Calculated properties

hexagonal Ca₂La₃Ge₃ (P6₃/mcm, No. 193)
functional: r2SCAN
bulk modulus B: 51 GPa

face-centered cubic elemental silver
functional: r2SCAN+rVV10
bulk modulus B: 113 GPa
experiment: bulk modulus 103.8 GPa (300 K, adiabatic)

orthorhombic TaMnAl (Imma, No. 74)
functional: r2SCAN
bulk modulus B: 149 GPa

Tc3FeGa4 (P4/mmm)
functional: r2SCAN
bulk modulus B: 180 GPa

tetragonal Ca₄Hg₃Sb (I4/mmm, No. 139)
functional: r2SCAN
bulk modulus B: 42 GPa

monoclinic ordered Sr₀.₂₅Ca₀.₇₅HfO₃ (Pm, No. 6)
functional: r2SCAN
bulk modulus B: 169 GPa

monoclinic Mg₂Ti₇O₁₅ (P2₁/m, No. 11)
functional: r2SCAN
bulk modulus B: 183 GPa

SmBi2O4Cl (P4/mmm)
functional: r2SCAN
bulk modulus B: 75 GPa

cubic Sc₁₆Cu₃₂Ga₁₅Si (Im3̄m, No. 229)
functional: r2SCAN
bulk modulus B: 120 GPa

tetragonal FeCo₅Ga₂ (P4/mmm, No. 123)
functional: r2SCAN
bulk modulus B: 189 GPa

CaPd4Sn2 (P42/mnm)
functional: r2SCAN
bulk modulus B: 110 GPa

BaTi2As2O (P4/mmm)
functional: r2SCAN
bulk modulus B: 80 GPa

rhombohedral CaHfSb₂ (R3̄m, No. 166)
functional: r2SCAN
bulk modulus B: 60 GPa

tetragonal lead(IV) sulfide (I4/mcm, No. 140)
functional: r2SCAN+rVV10
bulk modulus B: 61 GPa

Sn2Se3 (P-3m1)
functional: r2SCAN+rVV10
bulk modulus B: 38 GPa

orthorhombic mercury(II) metavanadate (Pbcn, No. 60)
functional: r2SCAN+rVV10
bulk modulus B: 135 GPa

monoclinic Cd(C₅H₃O₂N₂)(N₃) (P2₁/c, No. 14)
functional: r2SCAN
bulk modulus B: 13 GPa

GdNiSi2 (Cmcm)
functional: r2SCAN
bulk modulus B: 128 GPa

orthorhombic perovskite calcium zirconium sulfide
functional: r2SCAN
bulk modulus B: 75 GPa

hexagonal Ta₁₆GeC₈As₇ (P6̄m2, No. 187)
functional: r2SCAN
bulk modulus B: 233 GPa

orthorhombic ScZr₂N₃ (Immm, No. 71)
functional: r2SCAN
bulk modulus B: 248 GPa

tetragonal LaPd₂Au₄ (I4/mmm, No. 139)
functional: r2SCAN
bulk modulus B: 130 GPa

orthorhombic indium monosulfide
functional: r2SCAN+rVV10
bulk modulus B: 35 GPa

orthorhombic AlHS (Pnnm, No. 58)
functional: r2SCAN+D4
bulk modulus B: 18 GPa